Calculated properties

C2H2N6O4 (P21/c) by DD-PBE0 → calculated Eg 6.91 eV
Cs2Rb2HgSb2 (R-3m) by GGA-PBEsol → calculated Eg 0.75 eV
ordered Sr0.5Ca0.5RuO3 (P4/mmm) by r²SCAN → calculated Eg 0.00 eV
SnGe5S6 (P2/m) by HSE → calculated Eg 0.00 eV
Ag2MgSiS4 (Pmn21), with the lattice vectors of Ag2CdSiS4 by vdW-DF-C09 → calculated Eg 1.65 eV
RbYS2 (R-3m), +3.6% [11-20]/[0001] shear strain by HSE06@PBE → calculated Eg 3.37 eV [lab value: RbYS2 (R-3m): band gap = 4.04 eV (doped, band edge in photoluminescence excitation)]
ordered MgS0.25Se0.5Te0.25 (I-42m) by r2SCAN-L → calculated Eg 2.96 eV
RuInF6 (R-3m) by optPBE-vdW (remark: not the ground state; doubtful: the gap is so narrow that the bands may be crossed or inverted) → calculated Eg 0.11 eV
CaGe2O5 (P-1), +3% biaxial strain in the (010) plane by r²SCAN → calculated Eg 2.85 eV
cubic trivanadium silicide by SCAN+rVV10 → calculated Eg 0.00 eV [lab value: band gap = 0 eV (a metal, no gap)]
AlBiTe (Pnma) by evGW0@PBEsol → calculated Eg 1.49 eV
BaNb5O8 (P4/m), (001)-plane biaxial strain: +1.5% by HSE → calculated Eg 0.00 eV
InAl4PSb4 (I-4), at 0.5 GPa by GW (G0W0@HSE06) → calculated Eg 1.84 eV
ordered In0.5Ga0.5Al5N5As (P1) by HSE (remark: doubtful) → calculated Eg 0.27 eV
InSbS (C2/m) by M08-SO → calculated Eg 2.85 eV
anti-ThCr2Si2-type Gd2BiO2, (001)-plane biaxial strain: +2% by HSE → calculated Eg 0.00 eV
InAl3P2SbAs (Cm), +1% biaxial strain in the (100) plane by HSE → calculated Eg 1.53 eV
C6H9NO4S (P21/c) by r2SCAN+D3(BJ)-ATM → calculated Eg 4.01 eV
ScRhPtSn (I-4m2), (110)-plane biaxial strain: +3% by GGA-PBEsol → calculated Eg 0.00 eV
ordered In0.625Ga0.375Se (P3m1), +1% [11-20] uniaxial strain by r2SCAN+D3(BJ) → calculated Eg 0.81 eV
MgZn2Cl6 (C2/m), ε_biax = -2.25% in the (001) plane, all other strains zero by HSE → calculated Eg 6.03 eV
C8H8Fe2N8O4S2 (P-1), at 0.5 GPa by DFT-LDA (remark: doubtful: a label or description may not fit the structure that was computed) → calculated Eg 0.80 eV
V2TaIr9 (P4/mmm) by HSEsol → calculated Eg 0.00 eV
dimagnesium silicate (Mg2SiO4) (P-3m1) by r²SCAN → calculated Eg 5.64 eV [lab value: Mg2SiO4 (forsterite, Pnma): band gap = 8.7 eV (300 K, normal-incidence specular reflectance)]
nickel(II) selenite (NiSeO3) (Pnma), ε_biax = -4.5% in the (001) plane, all other strains zero by HSE (remark: not the ground state) → calculated Eg 4.20 eV
La2YIn3S6 (C2/m), ε_biax = +2.25% in the (010) plane, all other strains zero by r²SCAN → calculated Eg 1.76 eV
IrRhZnAl (F-43m) by HSE → calculated Eg 0.00 eV
nickel thiogallate (NiGa2S4) (C2/m), (001)-plane biaxial strain: -4.5% by PBEsol+DMFT → calculated Eg 0.00 eV [lab value: unstrained NiGa2S4 (trigonal layered, P-3m1): optical gap = 1.5 eV (single crystal, reflectance with Kramers-Kronig analysis)]
Cu8Ga (I4/mmm) by HISS → calculated Eg 0.00 eV
RuAgF6 (R-3) by SCAN (remark: doubtful: the run may have ended in a false, metastable or unconverged electronic or spin state) → calculated Eg 0.00 eV
Nb4Pb4BiSb3 (I4mm) by GGA-PBEsol → calculated Eg 0.00 eV
Pb2SnTiO6 (Fm-3m) by GGA-PBEsol → calculated Eg 2.57 eV